{"formula": "rhombohedral LaAlO3", "sg": "R-3c", "xc": "SCAN", "absorption edge at α = 10 μm⁻¹ [eV]": 5.462, "R(589 nm) [%]": 12.71, "real refractive index (589 nm)": 2.108, "imaginary part of the refractive index at 589 nm": 0.000, "real refractive index (193 nm)": 2.583, "imaginary part of the refractive index at 193 nm": 1.009, "observed": "refractive index 2 (at 1240 nm, spectroscopic ellipsometry)"}
{"formula": "InAlB2P4", "sg": "P3m1", "xc": "hybrid DFT (HSE06)", "calculated Eg (direct) [eV]": 0.607}
{"formula": "PbCO3", "sg": "R32", "xc": "RS-DDH", "calculated Eg (direct) [eV]": 5.845, "observed": "PbCO3 (Pnma): band gap 4.4 eV"}
{"formula": "Ce2AgAuSi2", "sg": "P3m1", "case": "-4.5% strain applied along the [1-100] axis", "xc": "DFT (PBEsol)", "average transverse strain [%]": 1.963}
{"formula": "delafossite LaCuO2", "sg": "R-3m", "xc": "DFT (r2SCAN)", "remark": "doubtful", "hole conductivity effective mass (directional harmonic mean) [mₑ]": 2.027}
{"formula": "MnHfF6", "sg": "R-3", "xc": "DFT-LDA", "total magnetic moment per atom [μB/atom]": 0.62}
{"formula": "urea phase IV (CH4N2O)", "xc": "vdW-DF3-opt2", "volume per atom [Å^3/atom]": 8.2}
{"formula": "Ni2MnGa", "sg": "I4/mmm", "case": "at 15 GPa", "xc": "TPSS", "volume per atom [Å^3/atom]": 11.0}